compound & space group & case & expt. & method & remark & result \\
\hline
LaIr2Al3 & Cmcm & - & - & r2SCAN & - & density of states within about 0.4 eV of the Fermi level 0.438 states/eV per atom \\
orthorhombic ordered PbSe0.5Te0.5 & Imma & Sb_{Te} defect (site 2 of 2), 12.5% Sb & undoped PbSe0.5Te0.5 (alloy, Fm-3m): band gap 0.3 eV (300 K, optical gap) & vdW-DF2 & doubtful: the moment doesn't fit the electron count, so bands are partly filled on this k-mesh & computed widest gap near the Fermi level 0.235 eV; computed gap between filled and empty levels 0.000 eV \\
InBiO4 & Cmmm & S substituting for O (next to 2 Bi and 1 In), 1 in 16 & - & optB86b-vdW & doubtful: it includes the strain energy of another functional's geometry & substitution energy 2.64 eV \\
orthorhombic InGa2N2As & Imm2 & - & - & r2SCAN & - & computed band gap 0.00 eV \\
BaRh2GaAs & I4mm & Al substituting for Ga, 1 in 5 & - & r2SCAN & - & density of states within about 0.4 eV of the Fermi level 0.322 states/eV per atom \\
tetragonal PTO & - & Cu_{Ti} defect, 1 in 8 & - & HSE06 & doubtful: the moment doesn't fit the electron count, so bands are partly filled on this k-mesh & computed widest gap near the Fermi level 1.428 eV; computed gap between filled and empty levels 0.000 eV; net spin moment of the cell 2.5 μB; largest spin moment on one atom 1.045 μB \\
tetragonal ordered In0.5Ga0.5As (100) & P-4m2 & 6.2 Å film & - & HSE06 & - & electron affinity 4.45 eV \\
hexagonal Ta4C2SiGe & P-6m2 & neutral V_{C} defect, 32-atom cell, from the pure elements & - & HSE06 & doubtful: it includes the strain energy of another functional's geometry & formation energy 2.33 eV \\
tetragonal Ti3FeRh2 intermetallic & P4/mmm & (110) facet, 6.2 Å film & - & HSE06 & doubtful: it includes the strain energy of another functional's geometry & surface energy 2.40 J/m² \\
tetragonal NbIr2Rh intermetallic & P4/mmm & - & - & r2SCAN & - & lattice constant a 3.896 Å; lattice constant c 3.874 Å \\
monoclinic Nb2Mo2S7Se & Pm & neutral V_{S} defect (site 6 of 7), 24-atom cell & - & HISS & - & density of states within about 0.4 eV of the Fermi level 0.266 states/eV per atom \\
monoclinic MgCd2SeTe2 & C2 & neutral Li_{i} defect, 24-atom cell, from the pure elements & - & WC & doubtful: it includes the strain energy of another functional's geometry & formation energy -0.47 eV \\
monoclinic TiSbSe4 & C2/m & freestanding sheet, 2 layers & - & LDA & - & density of states within about 0.2 eV of the Fermi level 0.413 states/eV per atom \\
orthorhombic TaNb2W4Mo intermetallic & Pmmm & neutral Mo_{Ta} defect, 32-atom cell & - & HISS & - & density of states within about 0.4 eV of the Fermi level 0.409 states/eV per atom \\
orthorhombic InGaPSb & I212121 & - & - & HSE06 & - & computed widest gap near the Fermi level 1.007 eV; computed gap between filled and empty levels 1.007 eV \\
monoclinic RbLiZnO2 (rubidium lithium zinc oxide) & C2/m & (100) facet, 14.3 Å film & - & r2SCAN+D4 & - & surface energy 0.71 J/m² \\
orthorhombic VGaO3 (vanadium gallium oxide) & Cmcm & (110) facet, 9.0 Å film & - & r2SCAN & not the ground state; doubtful: the cell's symmetry or starting geometry may have kept it from a lower structure & magnetic moment 0.27 μB per atom \\
monoclinic YBi2Cu3O6 (yttrium bismuth copper oxide) & C2/m & - & - & r2SCAN & doubtful & hole mass (harmonic mean over directions) 1.916 m_e \\
tetragonal ScAg8 intermetallic & I4/mmm & (100) facet, 8.6 Å film & - & HSEsol & - & computed band gap 0.00 eV \\
Hf3NbCN2 & Imm2 & - & - & optB88-vdW & - & computed band gap 0.00 eV \\
Na2Li2RuO4 & C2/m & Pt substituting for Li, 1 in 6 & - & PBEsol+DMFT & not the ground state & largest lasting moment of a d shell in the paramagnet 2.472 μB; largest instantaneous moment of a d shell 2.754 μB \\
LiNbO2 & P63/mmc & Na substituting for Nb, 1 in 8 & - & LDA & doubtful: it includes the strain energy of another functional's geometry & substitution energy 3.38 eV \\
tetragonal Sc5RuPd4 intermetallic & P4/mmm & neutral Sc_{Ru} defect, 40-atom cell & - & r2SCAN+D3(BJ) & - & density of states within about 0.4 eV of the Fermi level 0.626 states/eV per atom \\
monoclinic Ca3Co4Ga2 intermetallic & C2/m & (010) facet, 6.1 Å film & - & r2SCAN & doubtful & work function 3.27 eV \\